Computed values

Q: What does r2SCAN meta-GGA give for In2PBi (space group R3m)?
A: The density of states N(E) averaged over approximately E_F ± 0.2 eV is 0.106 states/eV per atom.

Q: What does DFT (PBE) give for PbGe9 (space group Imm2) (remark: doubtful)?
A: The density of states N(E) averaged over approximately E_F ± 0.2 eV is 0.079 states/eV per atom.

Q: What does SCAN give for MnPtSb (manganese platinum antimonide) (space group F-43m)?
A: The density of states N(E) averaged over approximately E_F ± 0.2 eV is 0.331 states/eV per atom, the ⟨v_F⟩ is 7.643 10⁵ m/s, the DOS spin polarization near E_F is 36.42 % and the max. atomic spin moment m_s is 4.043 Bohr magnetons.
Measurements on it find an ordered moment of 4.02 μB (for Mn, XMCD sum rules).

Q: What does DFT-LDA give for the Co-Ni-Al compound CoNiAl2 (space group P21) (at 6 GPa)?
A: The density of states N(E) averaged over approximately E_F ± 0.2 eV is 0.745 states/eV per atom.

Q: What does DFT-LDA give for CoNi2Si6 (cobalt nickel silicide) (space group I4/mmm) (+1% biaxial strain in the (110) plane, other dimensions held)?
A: The density of states N(E) averaged over approximately E_F ± 0.2 eV is 0.179 states/eV per atom.

Q: What does DFT (PBE) give for the Fe-Pt-Ni compound FePt2Ni (space group Pmmm) (-1.2% uniaxial strain along [001])?
A: The density of states N(E) averaged over approximately E_F ± 0.2 eV is 1.005 states/eV per atom, the ⟨v_F⟩ is 3.238 10⁵ m/s, the DOS spin polarization near E_F is -42.66 % and the max. atomic spin moment m_s is 3.034 Bohr magnetons.

Q: What does DFT-LDA give for the Cu-Sn compound Cu3Sn (space group Pmmn) (at 6 GPa)?
A: The density of states N(E) averaged over approximately E_F ± 0.2 eV is 0.269 states/eV per atom.

Task: estimate the rVV10 result for ZrSeTe (space group P63mc) (on the lattice of MoSeTe).
Answer: density of states N(E) averaged over approximately E_F ± 0.2 eV 0.978 states/eV per atom, single-crystal elastic constant C11 11.73 GPa, single-crystal elastic constant C12 107.5 GPa, single-crystal elastic constant C13 52.99 GPa, single-crystal elastic constant C33 121.4 GPa and single-crystal elastic constant C44 9.08 GPa

Q: What does r2SCAN meta-GGA give for the Co-Pd compound Co3Pd (space group P-6m2)?
A: The density of states N(E) averaged over approximately E_F ± 0.2 eV is 0.779 states/eV per atom, the ⟨v_F⟩ is 3.623 10⁵ m/s, the DOS spin polarization near E_F is -66.03 % and the max. atomic spin moment m_s is 1.993 Bohr magnetons.

Task: estimate the rSCAN result for WC-type chromium monocarbide (space group P-6m2) (-2% biaxial strain in the (0001) plane).
Answer: density of states N(E) averaged over approximately E_F ± 0.2 eV 0.276 states/eV per atom, ⟨v_F⟩ 4.069 10⁵ m/s, strain energy 15.84 meV atom⁻¹ and mean biaxial stress (tension positive) -15.48 GPa

Task: estimate the r2SCAN+rVV10 result for W2GeSi3 (space group Cm) (-1% uniaxial strain along [001]) (remark: doubtful: the average over energy may be far from the value at the Fermi level itself, and can even change the other way).
Answer: density of states N(E) averaged over approximately E_F ± 0.2 eV 0.081 states/eV per atom

Q: What does DFT-LDA give for AgInOTe (space group P3m1)?
A: The density of states N(E) averaged over approximately E_F ± 0.2 eV is 0.444 states/eV per atom and the ⟨v_F⟩ is 4.529 10⁵ m/s.

Task: estimate the DFT (PBE) result for Sr2TiNbO6 (strontium titanium niobium oxide) (space group Fm-3m).
Answer: density of states N(E) averaged over approximately E_F ± 0.2 eV 0.207 states/eV per atom

Q: What does DFT-LDA give for Sn3Si2C (space group I-4m2)?
A: The density of states N(E) averaged over approximately E_F ± 0.2 eV is 0.095 states/eV per atom, the G_Hill is 41.98 GPa, the Young's modulus (Voigt–Reuss–Hill average) is 107.0 GPa, the single-crystal elastic constant C11 is 137.0 GPa, the single-crystal elastic constant C12 is 43.26 GPa and the single-crystal elastic constant C13 is 57.52 GPa.

Task: estimate the PW91 result for Heusler InAg2Tm.
Answer: density of states N(E) averaged over approximately E_F ± 0.2 eV 3.410 states/eV per atom, ⟨v_F⟩ 1.029 10⁵ m/s, DOS spin polarization near E_F -86.37 % and max. atomic spin moment m_s 1.326 Bohr magnetons

Task: estimate the rSCAN result for Hf2Ta2NbC5 (hafnium tantalum niobium carbide) (space group R-3m) (+2% biaxial strain in the (0001) plane).
Answer: density of states N(E) averaged over approximately E_F ± 0.2 eV 0.238 states/eV per atom